With SevenNet-0 (machine-learned potential), we obtain for CuBaSO (Pmmm) a shear modulus (Hill average) of 20.26 GPa, a Young's modulus (Hill average) of 55.24 GPa, an energy of mixing from BaCuO2 and BaCuS2 in the P4/mmm structure of 165.6 meV/atom, a Poisson's ratio (Hill average) of 0.363, a longitudinal speed of sound in a polycrystal of 4.270 km/s and a transverse speed of sound in a polycrystal of 1.979 km/s.
With PET-OMat-S (machine-learned potential), we obtain for InAg2BSe4 (I-4) a shear modulus (Hill average) of 17.42 GPa, a Young's modulus (Hill average) of 47.15 GPa, an elastic constant C11 of 73.41 GPa, an elastic constant C12 of 44.34 GPa, an elastic constant C13 of 45.46 GPa and an elastic constant C33 of 66.59 GPa.
Calculations on BaP3 (C2/m) with PET-OMat-S (machine-learned potential) yield a shear modulus (Hill average) of 20.33 GPa, a Young's modulus (Hill average) of 51.55 GPa, a Poisson's ratio (Hill average) of 0.268, a longitudinal speed of sound in a polycrystal of 4.129 km/s, a transverse speed of sound in a polycrystal of 2.325 km/s and an elastic Debye temperature of 261.9 K.
Calculations on HfSi4Ge2C7 (Cm) with PET-OMAD-S (machine-learned potential) yield a shear modulus (Hill average) of 114.2 GPa, a Young's modulus (Hill average) of 284.9 GPa, a highest zone-centre vibration of the computed cell of 849.2 cm⁻¹, an energy of mixing from HfSi6C7 and HfGe6C7 in the Imm2 structure of 10.48 meV/atom, a Poisson's ratio (Hill average) of 0.247 and a longitudinal speed of sound in a polycrystal of 7.962 km/s.
Calculations on TaNi5 (C2/m) with MACE-MPA-0 (machine-learned potential) yield a shear modulus (Hill average) of 84.43 GPa, a Young's modulus (Hill average) of 223.3 GPa, a Poisson's ratio (Hill average) of 0.322, a longitudinal speed of sound in a polycrystal of 5.413 km/s, a transverse speed of sound in a polycrystal of 2.772 km/s and an elastic Debye temperature of 404.4 K.
Calculations on GaCoMo (F-43m) with MACE-MPA-0 (machine-learned potential) yield a shear modulus (Hill average) of 63.56 GPa, a Young's modulus (Hill average) of 171.3 GPa, an elastic constant C11 of 281.7 GPa, an elastic constant C12 of 140.0 GPa, an elastic constant C44 of 59.13 GPa and a Poisson's ratio (Hill average) of 0.347.
Calculations on Al3Ni2Nb (P4/mmm) with PET-OMat-S (machine-learned potential) yield a shear modulus (Hill average) of 81.64 GPa, a Young's modulus (Hill average) of 208.4 GPa, an elastic constant C11 of 258.6 GPa, an elastic constant C12 of 89.15 GPa, an elastic constant C13 of 126.0 GPa and an elastic constant C33 of 200.5 GPa.
With MACE-MPA-0 (machine-learned potential), we obtain for Ga2Co (Fddd) a shear modulus (Hill average) of 52.76 GPa, a Young's modulus (Hill average) of 136.2 GPa, a Poisson's ratio (Hill average) of 0.291, a longitudinal speed of sound in a polycrystal of 4.783 km/s, a transverse speed of sound in a polycrystal of 2.599 km/s and an elastic Debye temperature of 357.7 K.
With MACE-MPA-0+D3(BJ) (machine-learned potential), we obtain for Ga2In6Sb5PAs2 (Cm) a shear modulus (Hill average) of 19.32 GPa, a Young's modulus (Hill average) of 51.31 GPa, a highest zone-centre vibration of the computed cell of 299.0 cm⁻¹, an energy of mixing from GaIn3P3As and GaIn3Sb3As in the Pm structure of 7.303 meV/atom, a Poisson's ratio (Hill average) of 0.328 and a Vickers hardness (empirical estimate) of 2.918 GPa.
With PET-OMat-S (machine-learned potential), we obtain for In4Au5Ag3Mg2Ca2 (Cm) a shear modulus (Hill average) of 15.45 GPa, a Young's modulus (Hill average) of 42.60 GPa, a highest zone-centre vibration of the computed cell of 247.1 cm⁻¹, a Poisson's ratio (Hill average) of 0.379, a longitudinal speed of sound in a polycrystal of 2.899 km/s and a transverse speed of sound in a polycrystal of 1.281 km/s.
Calculations on CuRhCo12Pd2 (Imm2) with PET-OMat-S (machine-learned potential) yield a shear modulus (Hill average) of 75.99 GPa, a Young's modulus (Hill average) of 198.0 GPa, a highest zone-centre vibration of the computed cell of 268.8 cm⁻¹, an energy of mixing from RhCo6Pd and CuCo6Pd in the P-6m2 structure of 0.287 meV/atom, a Poisson's ratio (Hill average) of 0.303 and a longitudinal speed of sound in a polycrystal of 5.297 km/s.
Calculations on Ga3Pd2NiMg3 (P-62m) with SevenNet-0 (machine-learned potential) yield a shear modulus (Hill average) of 18.41 GPa, a Young's modulus (Hill average) of 51.62 GPa, an elastic constant C11 of 124.8 GPa, an elastic constant C12 of 86.24 GPa, an elastic constant C13 of 82.74 GPa and an elastic constant C33 of 83.07 GPa.
Calculations on In8AuCu3 (P422) with PET-MAD-S 1.6 (machine-learned potential) yield a shear modulus (Hill average) of 16.61 GPa, a Young's modulus (Hill average) of 45.88 GPa, a highest zone-centre vibration of the computed cell of 174.7 cm⁻¹, an energy of mixing from AuIn2 and CuIn2 in the I4/mcm structure of -3.937 meV/atom, a Poisson's ratio (Hill average) of 0.381 and a longitudinal speed of sound in a polycrystal of 3.098 km/s.
With MACE-MPA-0 (machine-learned potential), we obtain for Au3NiAs8 (R-3) a shear modulus (Hill average) of 36.19 GPa, a Young's modulus (Hill average) of 95.91 GPa, an elastic constant C11 of 143.2 GPa, an elastic constant C12 of 70.23 GPa, an elastic constant C13 of 68.14 GPa and an elastic constant C33 of 125.4 GPa.
With MACE-MPA-0 (machine-learned potential), we obtain for TiCo2Al3 (P4/mmm) a shear modulus (Hill average) of 93.13 GPa, a Young's modulus (Hill average) of 236.2 GPa, an elastic constant C11 of 257.0 GPa, an elastic constant C12 of 116.0 GPa, an elastic constant C13 of 135.9 GPa and an elastic constant C33 of 237.5 GPa.
Calculations on TaV3Pt8Ni4 (I222) with MACE-MPA-0 (machine-learned potential) yield a shear modulus (Hill average) of 102.5 GPa, a Young's modulus (Hill average) of 270.8 GPa, a highest zone-centre vibration of the computed cell of 205.0 cm⁻¹, an energy of mixing from TaPt2Ni and VPt2Ni in the I-4m2 structure of 16.54 meV/atom, a Poisson's ratio (Hill average) of 0.321 and a longitudinal speed of sound in a polycrystal of 4.985 km/s.
Calculations on Mg2Ba3As4 (C2/m) with SevenNet-l3i5 (machine-learned potential) yield a shear modulus (Hill average) of 18.66 GPa, a Young's modulus (Hill average) of 48.00 GPa, a Poisson's ratio (Hill average) of 0.286, a longitudinal speed of sound in a polycrystal of 3.672 km/s, a transverse speed of sound in a polycrystal of 2.010 km/s and an elastic Debye temperature of 213.9 K.
With EAM (force field), we obtain for Mo2W4Ta3 (P-3m1) a shear modulus (Hill average) of 116.1 GPa, a Young's modulus (Hill average) of 302.7 GPa, an elastic constant C11 of 416.6 GPa, an elastic constant C12 of 182.0 GPa, an elastic constant C13 of 174.1 GPa and an elastic constant C33 of 419.6 GPa.
Calculations on YCaPS (R3m) with PBEsol yield a shear modulus (Hill average) of 49.19 GPa, a Young's modulus (Hill average) of 119.9 GPa, an elastic constant C11 of 137.0 GPa, an elastic constant C12 of 36.01 GPa, an elastic constant C13 of 43.24 GPa and an elastic constant C33 of 120.2 GPa.
With PET-OMAD-S (machine-learned potential), we obtain for SnCu2S2Se (Cmc2_1) a shear modulus (Hill average) of 23.30 GPa, a Young's modulus (Hill average) of 62.91 GPa, a highest zone-centre vibration of the computed cell of 333.4 cm⁻¹, a Poisson's ratio (Hill average) of 0.350, a longitudinal speed of sound in a polycrystal of 4.388 km/s and a transverse speed of sound in a polycrystal of 2.107 km/s.
With r2SCAN, we obtain for HgSe (Cmc2_1) a shear modulus (Hill average) of 13.27 GPa, a Young's modulus (Hill average) of 36.55 GPa, a Poisson's ratio (Hill average) of 0.378, a longitudinal speed of sound in a polycrystal of 2.932 km/s, a transverse speed of sound in a polycrystal of 1.300 km/s and an elastic Debye temperature of 141.3 K. Experiment gives HgSe (F-43m) a shear modulus of 14.8 GPa (isotropic average of measured elastic constants), a Poisson's ratio of 0.361 (isotropic average of measured elastic constants) and a Debye temperature of 151 K.
Calculations on InAgCd2S4 (Cm) with r2SCAN yield a shear modulus (Hill average) of 15.65 GPa, a Young's modulus (Hill average) of 43.03 GPa, a Poisson's ratio (Hill average) of 0.375, a longitudinal speed of sound in a polycrystal of 4.053 km/s, a transverse speed of sound in a polycrystal of 1.811 km/s and an elastic Debye temperature of 207.9 K.
Calculations on Cu4Ag5 (R3) with PET-MAD-S 1.6 (machine-learned potential) yield a shear modulus (Hill average) of 40.12 GPa, a Young's modulus (Hill average) of 107.1 GPa, an elastic constant C11 of 173.9 GPa, an elastic constant C12 of 82.62 GPa, an elastic constant C13 of 69.84 GPa and an elastic constant C33 of 177.9 GPa.
With PBEsol, we obtain for GaCdAgTe3 (Cm) a shear modulus (Hill average) of 15.70 GPa, a Young's modulus (Hill average) of 42.23 GPa, a Poisson's ratio (Hill average) of 0.345, a longitudinal speed of sound in a polycrystal of 3.342 km/s, a transverse speed of sound in a polycrystal of 1.626 km/s and an elastic Debye temperature of 172.5 K.